Simulation summary

Calculations on the neutral point defect V_S (site 1 of 2) in S3Sc4 in Cmmm, no. 65 (28-atom supercell, Sc-rich conditions) with r2SCAN-L (remark: doubtful: it includes the strain energy of another functional's geometry) yield a formation energy of 0.8 eV.
Calculations on Al2BN3 in Amm2, no. 38 with rVV10 yield a theoretical band gap of 2.4 eV.
Calculations on Bi substituting for Zn in ZnBr2 in P42/nmc (1 in 8) with LDA yield a net spin moment of the cell of 1 μB and a largest spin moment on one atom of 0.296 μB.
With PET-OMat-S (machine-learned potential), we obtain for the neutral point defect C_i in CuRh2Zr in P4/mmm, no. 123 (32-atom supercell, elemental reference states) a formation energy of 0.1 eV.
With PBEsol, we obtain for the point defect Ge_Ga in Co2FeGa in Fm-3m, no. 225 (1/8 substitution) a density of states within about 0.4 eV of the Fermi level of 0.534 states/eV per atom, a spin polarisation near the Fermi level of -20.93 %, a net spin moment of the cell of 40.71 μB and a largest spin moment on one atom of 2.782 μB.
Calculations on the (110) surface of GaInAs2 in Pmc21 (10.7 Å film) with r2SCAN yield an ionization energy of 5.1 eV.
Calculations on the (001) surface of AlCuNi in Cmcm, no. 63 (7.6-Å-thick slab) with PET-OMat-S (machine-learned potential) yield a surface energy of 1.8 J/m2.
Calculations on the point defect As_S (site 4 of 4) in ordered Cd0.8Hg0.2S0.8Se0.2 in P1, no. 1 (1/12 substitution) with r2SCAN yield a lattice constant a of 4.202 Å, a lattice constant b of 5.949 Å, a lattice constant c of 11.14 Å, a mean distance from the doped site to its 4 nearest neighbours of 2.565 Å and a change in volume per atom of 0.620 %.
With r2SCAN+SOC, we obtain for the point defect Sn_Al (next to 6 Ni) in Al9Cu2Ni2Pt2 in P-3m1, no. 164 (1/27 substitution) (remark: doubtful: it includes the strain energy of another functional's geometry) a substitution energy of 1.1 eV.
Calculations on a sheet of F2NpO2 in R-3m, no. 166 (1L) with rVV10 (remark: doubtful: the gap is so narrow that the bands may be inverted) yield a mean electron effective mass of 6.30 m_e.
Calculations on the point defect Ca_Zr in S3Zr in P2_1/m, no. 11 (1/8 substitution) with rVV10 (remark: doubtful: the moment doesn't fit the electron count, so bands are partly filled on this k-mesh) yield a theoretical widest gap near the Fermi level of 0.897 eV and a theoretical gap between filled and empty levels of 0.000 eV. When undoped S3Zr (P21/m) is measured, the band gap is 2.0 eV (roughly, at an unstated temperature).
With r2SCAN, we obtain for the point defect K_Ba in Ba2CeO6Pt in Fm-3m, no. 225 (1/6 substitution) a substitution energy of 3.8 eV.
Calculations on the point defect Ru_Hf (8-fold site) in Hf5Si3 in P6_3/mcm, no. 193 (1/20 substitution) with r2SCAN yield a lattice constant a of 7.820 Å, a lattice constant c of 5.440 Å, a mean distance from the doped site to its 8 nearest neighbours of 2.681 Å and a change in volume per atom of -1.791 %.
With BEEF-vdW, we obtain for F2NiSSe5 in P1, no. 1 a hole mass (harmonic mean over directions) of 0.734 m_e.
With HSE06, we obtain for the (110) surface of FeRhCoGa in F-43m (8.2 Å film) a net magnetic moment of 1.3 μB/atom.
Calculations on the (001) surface of HfS2 in Fd-3m, no. 227 (12.8-Å-thick slab) with HSE06 yield a surface energy of 0.6 J/m2.
Calculations on the point defect Al_Ge in BiGaGe2 in I-42d, no. 122 (1/16 substitution) with r2SCAN yield a lattice constant a of 6.013 Å, a lattice constant c of 12.17 Å, a mean distance from the doped site to its 4 nearest neighbours of 2.628 Å and a change in volume per atom of 0.063 %.
Calculations on the point defect P_O (site 6 of 7) in MoO7SeZn2 in P2_1, no. 4 (1/28 substitution) with PBEsol yield a substitution energy of 5.3 eV.
With PBEsol, we obtain for Se substituting for C (next to 3 Nb and 3 Ti) in TiNb3C2N2 in R3m (1 in 8) a density of states within about 0.4 eV of the Fermi level of 0.392 states/eV per atom.
Calculations on AsCaGa2O7P in R3, no. 146 with HSE06 (remark: doubtful) yield a hole mass (harmonic mean over directions) of 8.084 m_e.
With vdW-DF-C09, we obtain for K2RuCl4Br2 in I4/mmm (remark: doubtful: it includes the strain energy of another functional's geometry) a formation energy of -1.5 eV/atom.
Calculations on the neutral point defect Sn_i in ordered Ge0.5Si3Sn0.5C3 in Cm, no. 8 (28-atom supercell, elemental reference states) with HSE06 (remark: doubtful: it includes the strain energy of another functional's geometry) yield a formation energy of 9.7 eV.
Calculations on the point defect Pt_Ni in Fe3Ni in Pm-3n, no. 223 (25% Pt-doped) with SCAN yield a density of states within about 0.4 eV of the Fermi level of 0.619 states/eV per atom, a spin polarisation near the Fermi level of -55.65 %, a net spin moment of the cell of 36.36 μB and a largest spin moment on one atom of 2.853 μB.
Calculations on Pd3Se2 in R32, no. 155 with HSE06 yield a density of states within about 0.4 eV of the Fermi level of 0.293 states/eV per atom.